Simulation summary

PBEsol predicts that rhombohedral perovskite lanthanum aluminate (+1% biaxial strain in the (11-20) plane) (remark: without LO-TO splitting) has a highest zone-center phonon frequency of 741 cm⁻¹.
GLLB-SC predicts that Ge2Si (#119) (-2% biaxial strain in the (110) plane) has a mean electron effective mass of 0.27 electron masses.
r²SCAN+D3(BJ) gives In4Se3S (Cm) a volume of 28.8 Å³ per atom.
r2SCAN gives Pb2STe (P4/nmm) a lattice constant a of 4.452 Å, a lattice constant c of 12.50 Å, a density of 7.695 g/cm³, a mean distance to the nearest neighbour of 2.996 Å, a shortest distance from S to its first shell of neighbours of 2.930 Å and a longest distance from S to its first shell of neighbours of 3.149 Å.
rev-vdW-DF2 predicts that 2H-niobium disulfide has a volume of 19.6 Å³ per atom.
r2SCAN predicts that Hf2N6NbTi3 (#12) (+1% biaxial strain in the (001) plane) has a lattice constant a of 16.22 Å, a lattice constant b of 3.131 Å, a lattice constant c of 5.324 Å, a density of 8.824 g/cm³, a mean distance to the nearest neighbour of 2.164 Å and a shortest distance from Hf to its first shell of neighbours of 2.145 Å.
PET-OMat-S (machine-learned potential) gives Ge2SiSn (#8) (-3% uniaxial strain along [100]) an energy relative to the unstrained cell of 8.052 meV/atom and a uniaxial stress, positive in tension of -3.307 GPa.
r2SCAN predicts that Cd2S3Zn (#44) has a lattice constant a of 4.013 Å, a lattice constant b of 12.12 Å, a lattice constant c of 5.744 Å, a density of 4.594 g/cm³ and a mean distance to the nearest neighbour of 2.406 Å.
PBEsol gives Sr4MoFe3O12 (P4/mmm) (+3% uniaxial strain along [100]) (remark: doubtful) an energy relative to the unstrained cell of 6.530 meV/atom.
PBE gives L12 PdCu3 (Pm-3m) a density of states within about 0.2 eV of the Fermi level of 0.373 states/eV per atom, a Drude plasma energy (mean over directions) of 6.813 eV and a resistivity times mean free path, ρλ (mean over directions) of 8.187 10⁻¹⁶ Ω m².
PET-MAD-S 1.6 (machine-learned potential) gives zinc-blende GaSb (F-43m) an energy relative to the Pm-3m structure of -514.2 meV/atom.
r2SCAN predicts that NbO6Ti2 (#164) has a net magnetic moment of 0.11 μB per atom.
vdW-DF2 predicts that Ag4InMg3 (#166) has a volume of 20.6 Å³ per atom.
PBEsol gives TiNiGe (Pnma) (+2.4% biaxial strain in the (010) plane, other dimensions held) an energy relative to the unstrained cell of 16.06 meV/atom and a mean in-plane stress, positive in tension of 8.447 GPa.
PBE gives Ge3Si5Ti8 (#6) (+3% uniaxial strain along [010], other dimensions held) a mean distance to the nearest neighbour of 2.620 Å, a shortest distance from Ti to its first shell of neighbours of 2.605 Å and a longest distance from Ti to its first shell of neighbours of 3.124 Å.
revTPSS gives Cs3NbO8 (I-42m) a formation energy of -1.36 eV per atom.
PBEsol gives Al8Fe4Gd (#139) (-2.4% biaxial strain in the (001) plane, other dimensions held) a mean distance to the nearest neighbour of 2.521 Å, a shortest distance from Al to its first shell of neighbours of 2.458 Å and a longest distance from Al to its first shell of neighbours of 3.131 Å.
PBE+D3(BJ) predicts that WNbS2Se2 (P3m1) (-1.5% biaxial strain in the (0001) plane) has a strain normal to the (0001) plane of 0.501 %.
PBEsol predicts that hafnium oxide (HfO2) (#29) has a lattice constant a of 5.205 Å, a lattice constant b of 4.998 Å, a lattice constant c of 5.021 Å, a density of 10.70 g/cm³, a mean distance to the nearest neighbour of 2.054 Å and a shortest distance from O to its first shell of neighbours of 2.026 Å. In the lab, HfO2 (tetragonal, P42/nmc) shows a density of 10 g/cm³.
PBEsol predicts that MoN2V (#187) has a formation energy of -0.86 eV per atom.
r2SCAN predicts that titanium dioxide(B) (-2% uniaxial strain along [010]) has a volume of 11.9 Å³ per atom. When unstrained TiO2 (P42/mnm) is measured, the volume is 10.40 Å³/atom (diffraction).
PBEsol predicts that Mg5ZnO6 (Cmmm) (at 12 GPa) has a longest distance from Mg to its first shell of neighbours of 2.076 Å and a change in volume of -6.148 %.
PBEsol gives wurtzite aluminum nitride (#186) (+0.8% biaxial strain in the (11-20) plane) a volume of 10.6 Å³ per atom. Measurements on unstrained AlN (P63mc) find a volume of 10.43 Å³/atom (diffraction).
PBE gives MoN2W (#156) a formation energy of -0.12 eV per atom.
PBEsol predicts that AsGa2P (#31) has a lowest optical phonon at the zone centre (negative if imaginary) of 72.79 cm⁻¹.
HSE06@PBE predicts that Li3PO4 (Pnma) has a calculated smallest direct gap of 7.761 eV. In the lab, Li3PO4 (Pnma) shows an optical gap of 8.16 eV (single crystal, 293 K, optical absorption edge at K = 100 cm-1).
EAM (force field) predicts that Fe2CoNi2 (I4mm) (remark: doubtful: it relaxed to a cell whose proportions differ from the given one's by over 8%) has a shear modulus (Hill average) of 41.65 GPa, a Young's modulus (Hill average) of 113.8 GPa, an elastic constant C11 of 146.5 GPa, an elastic constant C12 of 134.9 GPa, an elastic constant C13 of 139.7 GPa and an elastic constant C33 of 158.6 GPa.
r2SCAN gives Ge2O6Sn (#21) a longest distance from Sn to its first shell of neighbours of 1.927 Å.
PBEsol predicts that Fe3Ni2 (I4/mmm) has a volume of 11.1 Å³ per atom.
PBE gives AgORb (#139) (-1.5% biaxial strain in the (001) plane, other dimensions held) (remark: doubtful) a hole mass (harmonic mean over directions) of 3.479 m_e.
EAM (force field) predicts that Al6CuPt2Ti3 (#44) (+3% biaxial strain in the (010) plane, other dimensions held) has an energy relative to the unstrained cell of 17.40 meV/atom and a mean in-plane stress, positive in tension of 4.921 GPa.
PET-MAD-S 1.6 (machine-learned potential) predicts that Al3N4Sc (#8) has a volume of 11.4 Å³ per atom.